compound & symmetry & system & method & remark & result & measured \\
\hline
monoclinic bismuth selenide Bi$_{2}$Se$_{3}$ & P2$_{1}$/m, #11 & - & HSE06 & - & computed band gap 1.35 eV & Bi2Se3 (trigonal layered, R-3m): band gap 0.2 eV (optical measurement) \\
orthorhombic WOSe & Pbca, #61 & - & r2SCAN+rVV10 & - & volume 16.0 Å³/atom & - \\
rhombohedral magnesium titanium oxide MgTi$_{3}$O$_{6}$ & R$\bar{3}$, #148 & - & r2SCAN+U & - & bulk modulus 154 GPa & - \\
rhombohedral hafnium molybdenum carbide HfMoC$_{2}$ & R3m, #160 & - & r2SCAN+DMFT at 600 K with a fixed double counting & - & magnetic ions' share of the states at the poorer edge of the gap by DMFT, taken as 0 if there is no gap or a wide band sets it 0.00 % & - \\
trigonal copper scandium sulfide CuScS$_{2}$ & P3m1, #156 & - & HSE06 & - & magnetic moment 0.00 μB/atom & - \\
orthorhombic Pd-Pt-Au compound PdPt$_{2}$Au & Pmmn, #59 & - & r2SCAN & - & volume 15.7 Å³/atom & - \\
trigonal CaAlIO$_{6}$ & P312, #149 & - & r2SCAN & - & density 4.39 g/cm³; energy above competing phases -62 meV/atom; cohesive energy 4.62 eV/atom & - \\
Li2Pt5Al & Immm & - & r2SCAN & - & formation energy -0.70 eV/atom & - \\
triclinic bismuth rhodium ruthenium oxide BiRhRuO$_{6}$ & P1, #1 & - & r2SCAN+rVV10 & - & formation energy -1.10 eV/atom & - \\
orthorhombic Zr-Mn-Fe compound ZrMnFe & Imma, #74 & - & r2SCAN & - & largest atomic moment 2.85 μB; magnetisation 0.92 T; size of the spin polarisation at Fermi level 20 %; lead of parallel spins over the best other order 32 meV per magnetic atom & - \\
tetragonal palladium aluminum oxide PdAl$_{2}$O$_{4}$ & P4$_{2}$/mcm, #132 & - & r2SCAN & - & volume 12.1 Å³/atom & - \\
triclinic Na$_{8}$GeO$_{3}$N$_{2}$ & P1, #1 & - & r2SCAN & - & shear modulus 23 GPa; Young's modulus 58 GPa & - \\
triclinic platinum gold zirconium oxide PtAu$_{2}$ZrO$_{5}$ & P$\bar{1}$, #2 & - & r2SCAN & the magnetic order is undecided & magnetic moment 0.02 μB/atom & - \\
LaAu2InO4 & P4mm & - & r2SCAN & - & magnetic moment 0.00 μB/atom & - \\
GaAl2BN4 & P21 & - & r2SCAN & - & formation energy -1.27 eV/atom & - \\
triclinic hafnium molybdenum oxide HfMo$_{3}$O$_{6}$ & P$\bar{1}$, #2 & - & r2SCAN & - & computed band gap 0.00 eV & - \\
LaCr3Sn & P21/m & - & r2SCAN & - & formation energy -0.29 eV/atom & - \\
orthorhombic GeSe$_{3}$ & Cmce, #64 & - & r2SCAN+rVV10 & - & magnetic moment 0.00 μB/atom & - \\
ZrWO5 & P21/c & - & r2SCAN+rVV10 & - & volume 12.1 Å³/atom & - \\
tetragonal CsFe(O$_{2}$)$_{2}$ & I4$_{1}$/a, #88 & - & r2SCAN+U & - & magnetic moment 0.00 μB/atom & - \\
orthorhombic strontium manganese oxide Sr$_{3}$MnO$_{4}$ & Pca2$_{1}$, #29 & - & r2SCAN & - & formation energy -2.69 eV/atom & - \\
monoclinic bismuth copper cobalt oxide Bi$_{2}$CuCoO$_{6}$ & Cm, #8 & - & r2SCAN+U+rVV10 & - & computed band gap 0.41 eV & - \\
hexagonal strontium zirconium vanadium nitride SrZr$_{2}$VN$_{5}$ & P6$_{3}$/mmc, #194 & - & r2SCAN & - & formation energy -1.32 eV/atom & - \\
hexagonal La-Pt-In compound LaPtIn & P$\bar{6}$2m, #189 & (11$\bar{2}$1) surface plane, alternate slab termination & r2SCAN & - & surface energy 1.06 J/m2 & - \\